Calculated properties

## (100)-oriented AuFrI2Cl surface [I4/mmm], 8.1 Å film
hybrid DFT (HSE06) results
calculated E_gap: 1.95 eV

## cubic diamond (C), Ni_C, 1 in 54
DFT (PBEsol) results
remark: doubtful: the moment doesn't fit the electron count, so bands are partly filled on this k-mesh
calculated largest energy gap near the Fermi level: 1.470 eV
calculated energy separation between the highest filled and lowest empty states: 0.000 eV
measured: undoped C (diamond, Fd-3m): band gap 5.47 eV

## CuNi, (001)-oriented film, about 8 Å thick ({10-11} on the underlying hexagonal axes), with Pt for the outermost Cu
vdW-DF-cx results
calculated E_gap: 0.00 eV

## Rb2PdBr4Cl2 [I4/mmm], (101) surface, 5.9 Å film
r²SCAN+rVV10 results
ionisation energy: 6.45 eV